Calculated properties

Formula, Space group, System, Functional, Remark, Result, experiment
tetragonal SiGe9, I-4m2, +0.8% [110] uniaxial strain, DFT-r2SCAN, without LO-TO splitting, top optical phonon 396 cm⁻¹, -
orthorhombic InGa2N3, Imm2, -, PET-OMat-S (machine-learned potential), -, volume 13.1 Å³ per atom, -
trigonal Ag2TiF6, P-31m, -, r2SCANh, -, calculated smallest direct gap 3.999 eV, -
monoclinic Ag2Sb2Se3S3, Cm, -, DFT-r2SCAN, -, mean distance from Se to its nearest neighbour 2.390 Å; mean distance from S to its nearest neighbour 2.349 Å, -
pyrite-type PbO2, -, shear strain of +3% between the [110] and [001] directions, DFT-r2SCAN, -, mean distance to the nearest neighbour 2.177 Å; shortest distance from O to its first shell of neighbours 2.166 Å; longest distance from O to its first shell of neighbours 2.219 Å, -
rhombohedral Cs2TaNbO6, R3m, -, DFT-PBEsol, doubtful: the cell is unstable against strain in DFT, elastic constant C11 172.7 GPa; elastic constant C12 55.09 GPa; elastic constant C13 17.76 GPa; elastic constant C33 184.3 GPa; elastic constant C44 8.29 GPa, -
tetragonal Y3Mg2In, P4/mmm, -, DFT-r2SCAN, -, "resistivity times mean free path, ρλ (along c) 23.39 10⁻¹⁶ Ω m²", -
monoclinic Sr4Se2BrCl3, Cm, -, DFT-PBEsol, doubtful, mean electron mass 0.55 electron masses, -
tetragonal Pb2F2ClBr, P4mm, -, AM05, -, hole mass (harmonic mean over directions) 1.193 m_e, -
monoclinic SrYScTe4, P2/m, "+2.4% biaxial strain parallel to (001), zero out-of-plane strain", DD-RSH-CAM, -, calculated smallest direct gap 1.689 eV, -
orthorhombic YScN2, Pmmn, under biaxial strain of +0.75% in the (001) plane, DFT-r2SCAN, -, volume 13.2 Å³ per atom, -
trigonal Y3Sc2InN6, P3m1, -, DFT-PBEsol, doubtful, mean electronic relative permittivity 11.16; mean lattice thermal conductivity at 300 K 8.226 W/(m K); lattice thermal conductivity across the c axis at 300 K 9.295 W/(m K); lattice thermal conductivity along the c axis at 300 K 6.089 W/(m K); mean lattice thermal conductivity at 300 K with a single isotope of each element 8.229 W/(m K); long-wavelength refractive index (mean over directions) 3.340, -
trigonal RbAg3Se2, P-3m1, -, DFT-r2SCAN, -, hole mass (harmonic mean over directions) 0.575 m_e, -
MgLa2GeO6, R-3, +1% uniaxial strain along [11-20], DFT-HSE06, "doubtful: the cells may differ in a second way, such as a distortion that only some of them made, so their differences needn't come from the stated change", calculated band gap 5.43 eV, -
Hf4RuAlC2, P-6m2, -, DFT-HSE06, -, calculated band gap 0.00 eV, -
orthorhombic TiTaWAl, Pmmm, -, DFT-PBEsol, -, Poisson's ratio (Hill average) 0.349; longitudinal speed of sound in a polycrystal 4.869 km/s; transverse speed of sound in a polycrystal 2.344 km/s; elastic Debye temperature 311.2 K, -
tetragonal Ta5Cr, P4/mmm, -, HSEsol, -, lowest optical phonon at the zone centre (negative if imaginary) 33.87 cm⁻¹, -
tetragonal BaCu2Sb2, P4/nmm, -, HISS, -, lowest optical phonon at the zone centre (negative if imaginary) 43.91 cm⁻¹, -
orthorhombic Mg5S3Te2, Imm2, -, DFT-r2SCAN, -, hole mass (harmonic mean over directions) 0.603 m_e; highest zone-centre vibration of the computed cell 366.1 cm⁻¹, -
GaAlNP, R3m, +1% biaxial strain in the (0001) plane, DFT-PBEsol, -, lowest optical phonon at the zone centre (negative if imaginary) 115.5 cm⁻¹, -
monoclinic ScVO4, P2/c, under 3 GPa pressure, DFT-r2SCAN, -, volume 10.0 Å³ per atom, ScVO4 (I41/amd) at ambient pressure: volume = 11.72 Å³/atom (diffraction)
monoclinic InSnI2Br, Cm, -, DFT-r2SCAN, without LO-TO splitting, top optical phonon 162 cm⁻¹, -
hexagonal YScO3, P6_3/mmc, -, SCAN+rVV10, -, volume 13.4 Å³ per atom, -
tetragonal Nb3Mn2Ag, P4/mmm, -, DFT-HSE06, -, density of states within about 0.4 eV of the Fermi level 0.538 states/eV per atom; highest zone-centre vibration of the computed cell 307.3 cm⁻¹, -